[PBE0@PBE] BNO₂, freestanding sheet, +1% uniaxial strain in its plane, at right angles to a shortest lattice vector: theoretical smallest valence-to-conduction band gap at the same k-point = 3.236 eV
[HSE06] B1 yttrium nitride: theoretical smallest valence-to-conduction band gap at the same k-point = 1.515 eV [lab value: smallest direct gap = 1.45 eV (powder, optical absorption edge)]
[PBE] half-Heusler NiSiTi, +1.6% uniaxial strain along [111], other dimensions held: theoretical smallest valence-to-conduction band gap at the same k-point = 1.205 eV
[GW (G0W0@PBE)] InAl2Sb3 in P3m1: theoretical smallest valence-to-conduction band gap at the same k-point = 1.346 eV
[LDA] O₆Sc₂SrTi in No. 155: theoretical smallest valence-to-conduction band gap at the same k-point = 2.334 eV
[HSE06] AlB₇N₈ in No. 42: theoretical smallest valence-to-conduction band gap at the same k-point = 5.077 eV
[PBEsol] As₃Ga₃InP in No. 6, -1.5% uniaxial strain along [010] (remark: doubtful: the gap is so narrow that the bands may be crossed or inverted): theoretical smallest valence-to-conduction band gap at the same k-point = 0.087 eV
[GW (G0W0@PBE)] ordered Hf₀.₅Zr₀.₅O₂ in No. 59, +1.6% biaxial strain in the (001) plane: theoretical smallest valence-to-conduction band gap at the same k-point = 5.546 eV
[HSE06] cubic strontium titanate in No. 221: theoretical smallest valence-to-conduction band gap at the same k-point = 3.618 eV [lab value: smallest direct gap = 3.75 eV (perovskite, ellipsometry)]
[HSE06] Pb₅SSeTe₃ in No. 107, -1.6% uniaxial strain along [001]: theoretical smallest valence-to-conduction band gap at the same k-point = 0.861 eV
[GW (G0W0@LDA)] tetragonal perovskite barium titanate: theoretical smallest valence-to-conduction band gap at the same k-point = 3.945 eV [lab value: smallest direct gap = 3.05 eV (tetragonal, single crystal, 298 K, from k^2 extrapolation, optical absorption edge)]
[PBE+D3(BJ)] AlB₅N₆ in No. 155, +2% biaxial strain in the (0001) plane, other dimensions held: theoretical smallest valence-to-conduction band gap at the same k-point = 3.650 eV
[PBEsol] zincblende zinc sulfide: theoretical smallest valence-to-conduction band gap at the same k-point = 2.094 eV [lab value: band gap = 3.54 eV (β, 300 K)]
[HSEsol] Bi3SbTe6 in Pm: theoretical smallest valence-to-conduction band gap at the same k-point = 0.481 eV
[GW (G0W0@PBE)] KLi₂NaSe₂ in No. 99, -1% biaxial strain in the (001) plane: theoretical smallest valence-to-conduction band gap at the same k-point = 3.639 eV
[HSE06@PBE] alpha-lead fluoride: theoretical smallest valence-to-conduction band gap at the same k-point = 5.842 eV [lab value: PbF2 (cubic, Fm-3m): band gap = 5.0 eV]